Within DFT (PBE), Ni₂GeSi(110) (Pmm2) (11.4 Å film) is found to have a theoretical band gap of 0.00 eV.
Within PBE+D3(BJ), SnSiGe₂(112̄0) (R3m) (4.1 Å film, hydrogen-capped) is found to have a theoretical band gap of 1.98 eV.
Within DFT (PBEsol), FeCoPt₂(110) (Pmmm) (8.7 Å film) is found to have a theoretical band gap of 0.00 eV.
Within HSE06@PBE, α-GeTe (R3m) is found to have a theoretical band gap of 0.85 eV. Measurements on GeTe (R3m) find a band gap of 0.6 eV (distorted rock salt).
A free-standing 2D crystal of 6H-cadmium diiodide (P3̄m1) (2 layers) was studied in HSE06 hybrid DFT, where its theoretical band gap equals 3.31 eV. Experimentally, CdI2 (P63mc) has a band gap of 3.2 eV (an indirect gap, at an unstated temperature, by optical absorption, on a single crystal).
Within HSE06@PBE, a (010)-oriented surface of Ta₂O₅ (ditantalum pentoxide) (Pmmn) (13.0 Å film) is found to have a theoretical band gap of 2.85 eV. Experiment gives bulk Ta2O5 (Amm2) a band gap of 4.0 eV (powder, diffuse reflectance).
CuNiZn₂S₈ (P1̄) was studied in DFT (PBEsol), where its theoretical band gap equals 0.00 eV.
A thin film exposing the (101̄0) face of PtPb (about 11 Å thick, with Bi for the outermost Pb) was studied in rVV10, where its theoretical band gap equals 0.00 eV.
MgZnF₄(100) (Cmmm) (12.9 Å film) was studied in HSE06@PBE, where its theoretical band gap equals 7.08 eV.
A free-standing 2D crystal of BN (boron nitride) (P6̄m2) (3 layers) was studied in DFT-LDA, where its theoretical band gap equals 4.23 eV. Measurements on BN (P-6m2) find an optical gap of 5.83 eV (film, 1 layer, UV-vis absorption).
Within DFT (PBEsol), CaMgO₄(001) (P2₁/c) (5.2 Å film) is found to have a theoretical band gap of 3.13 eV.
A free-standing 2D crystal of SnBi₂Se₂Te₂ (R3m) (1 layer) was studied in HSE06 hybrid DFT, where its theoretical band gap equals 0.49 eV.
The (11-20) surface of PbSnSe2 (R-3m) (6.4 Å film) was studied in HSEsol, where its theoretical band gap equals 0.00 eV.
Within PBE+U, Ba₂SrTi₃O₉ (Cmmm) is found to have a theoretical band gap of 2.26 eV.
Within r2SCAN meta-GGA, a (110)-oriented surface of Fe (elemental iron) (Fm3̄m) (12.0 Å film) (remark: doubtful) is found to have a theoretical band gap of 0.00 eV. As measured, bulk Fe (Im-3m) has a band gap of 0 eV (a metal, no gap).
KF (potassium fluoride) (Fm3̄m) was studied in PBE0@PBE, where its theoretical band gap equals 8.84 eV. Measurements on it find a band gap of 10.9 eV (rocksalt, 80 K, direct, Γ15(3/2)-Γ1 interband threshold, optical absorption).